How well do first-principles methods describe Na2TiCl4 (Pbam)?

Volume
- calculated, r2SCAN meta-GGA: 22.58 Å³/atom
- calculated, r2SCAN+U+rVV10: 22.34 Å³/atom
- calculated, r2SCAN+U: 22.88 Å³/atom
- calculated, DFT (PBE): 23.04 Å³/atom
- experiment: 22.92 Å³/atom (diffraction)